* CaLaRhPd [C2]: PBEsol (remark: doubtful: it relaxed to a cell whose proportions differ from the given one's by over 8%) electronic density of states near the Fermi level (within about 0.4 eV) 0.390 states/eV per atom, maximum phonon frequency at Γ (simulation cell) 192.6 1/cm
* MgLu2HfO6 [R-3]: LDA calculated direct band gap 4.225 eV
* Mo₂W₂Se₇S [Cm]: HSE06+D3(BJ) calculated band gap 1.2 eV
* HfPtGe₂ [P4/nmm]: WC V/N 17 Å3/atom
* Pd₂CuAl₃ [P3̄m1]: MACE-MPA-0 (machine-learned potential) V/N 14 Å3/atom
* Ca₆Te₂Se₃ [C2/m]: HSE06 lowest ω_opt(Γ) (< 0 if imaginary) 70.13 1/cm
* Zr₆Ag₃AlIn₂ [Cmmm]: PBEsol V/N 20 Å3/atom
* Sc₂PS [P4/mmm]: PET-OMAD-S (machine-learned potential) GH 64.08 GPa, E_VRH 159.6 GPa, maximum phonon frequency at Γ (simulation cell) 352.8 1/cm, alloy formation enthalpy from the Fm3̄m parent compounds ScS and ScP -55.05 meV atom⁻¹, Poisson's ratio νH in the Hill approximation 0.245, longitudinal wave velocity of the polycrystalline aggregate 7.247 km/s
* RbTaSBr₄ [C2]: r2SCAN+D3(BJ) (remark: doubtful) hole effective mass (harmonic mean over directions) 1.896 m_0
* Y₂PdSn₃ [Cm]: vdW-DF3-opt1 calculated band gap 0.0 eV
* LaFeF₆ [Fm3̄m]: PBEsol+U (remark: doubtful) CBM effective mass 5.43 m_0
* Ir₂RhZn [I4̄m2]: PBEsol+DMFT long-time d-shell moment in the paramagnet (maximum over sites) 0.025 μB, maximum instantaneous local moment of a d shell 1.218 μB, quasiparticle mass enhancement 1.047
* K2SrCd2S4 [C2/m], on the lattice of K2SrZn2S4: HSE06 calculated band gap 2.8 eV
* HfFe₄Pd [F4̄3m], shear strain of +6.75% between the [110] and [001] directions: r2SCAN+rVV10 magnetic moment 1.6 μB per atom
* GaAl₂Sb₃ [C222]: PBEsol enthalpy of formation -0.1 eV/atom
* MgCdZn₃Te₅ [R3m]: r2SCAN CBM effective mass 0.12 m_0
* chalcopyrite silver indium telluride, P = 1 GPa: PBEsol V/N 32 Å3/atom; vs lab value: AgInTe2 (I-42d) at ambient pressure: volume 33.02 Å³/atom (diffraction)
* L12 FePt₃ [Pm3̄m], -0.8% equibiaxial strain in (001): r2SCAN (remark: not the ground state) electronic density of states near the Fermi level (within about 0.2 eV) 0.715 states/eV per atom, average Fermi velocity 4.301 10⁵ m/s, spin polarization ratio near the Fermi energy -24.85 %, highest spin magnetic moment among all atomic sites 3.567 μB, energy relative to the unstrained structure 1.513 meV atom⁻¹, mean in-plane stress (negative in compression) -2.253 GPa; vs lab value: unstrained FePt3 (Pm-3m): ordered moment 3.3 μB (for Fe)
* In₃Ga₂Al₂As₇ [R3m]: PBEsol (remark: without LO-TO splitting) highest phonon wavenumber at q = 0 (without LO–TO splitting) 364 1/cm
* ZnCd₃Hg₂Se₄Te₂ [Cm]: MACE-MPA-0 (machine-learned potential) V/N 31 Å3/atom
* Ga₂Al₃N₅ [I4/mmm], shear strain of +1.2% between the [110] and [001] directions: PBEsol (remark: without LO-TO splitting) highest phonon wavenumber at q = 0 (without LO–TO splitting) 763 1/cm
* La₄Cu₂LiZnSi₄ [Imm2]: SevenNet-l3i5 (machine-learned potential) (remark: doubtful: the cell and its end members may not have kept one structure) alloy formation enthalpy from the P6̄m2 parent compounds La₂CuZnSi₂ and La₂CuLiSi₂ -11.60 meV atom⁻¹
* Ag₈In [I4/mmm]: r2SCAN electronic density of states near the Fermi level (within about 0.2 eV) 0.270 states/eV per atom
* silver arsenate [P4̄3n], +2% equibiaxial strain in (001): PBEsol electronic density of states near the Fermi level (within about 0.4 eV) 0.297 states/eV per atom, energy relative to the unstrained structure 2.476 meV atom⁻¹, mean in-plane stress (negative in compression) 1.306 GPa